{"formula": "strontium aluminum telluride (SrAl2Te4)", "sg": "I422", "case": "-1.5% biaxial strain in the (001) plane", "xc": "DFT (PBEsol)", "V/N [A^3/atom]": 31.3}
{"formula": "ZrTeSe4", "sg": "C2/m", "xc": "HSE06+D3(BJ)", "V/N [A^3/atom]": 24.9}
{"formula": "BaSi6N8O", "sg": "Imm2", "xc": "CHGNet 0.3.0 (machine-learned potential)", "V/N [A^3/atom]": 12.2}
{"formula": "tantalum silicide (Ta3Si4)", "sg": "I4/mmm", "xc": "DFT (PBEsol)", "V/N [A^3/atom]": 15.0}
{"formula": "SnPbZnMgS4", "sg": "P2/m", "case": "-1.2% uniaxial strain along [010]", "xc": "DFT (PBEsol)", "V/N [A^3/atom]": 20.5}
{"formula": "K2CaH3F", "sg": "Immm", "case": "-0.5% biaxial strain in the (001) plane", "xc": "r2SCAN meta-GGA", "V/N [A^3/atom]": 19.2}
{"formula": "manganese nickel tin nitride (Mn5NiSn2N2)", "sg": "I4/mmm", "xc": "r2SCAN meta-GGA", "V/N [A^3/atom]": 13.4}
{"formula": "intermetallic GdIr2Ga2", "sg": "I4/mmm", "xc": "HSE06 hybrid DFT", "V/N [A^3/atom]": 17.9}
{"formula": "zinc oxide (ZnO)", "sg": "R3m", "xc": "r2SCANh", "V/N [A^3/atom]": 11.7, "expt.": "ZnO (P63mc): volume = 11.90 Å³/atom (293 K, diffraction)"}
{"formula": "strontium sulfide (SrS2)", "sg": "I4/mcm", "xc": "DFT (PBEsol)", "V/N [A^3/atom]": 23.1}
{"formula": "lead mercury telluride (Pb5HgTe6)", "sg": "C2/m", "xc": "DFT-LDA", "V/N [A^3/atom]": 31.8}
{"formula": "3R-MoSe2", "case": "-0.75% uniaxial strain along [11-20]", "xc": "rev-vdW-DF2", "V/N [A^3/atom]": 20.5}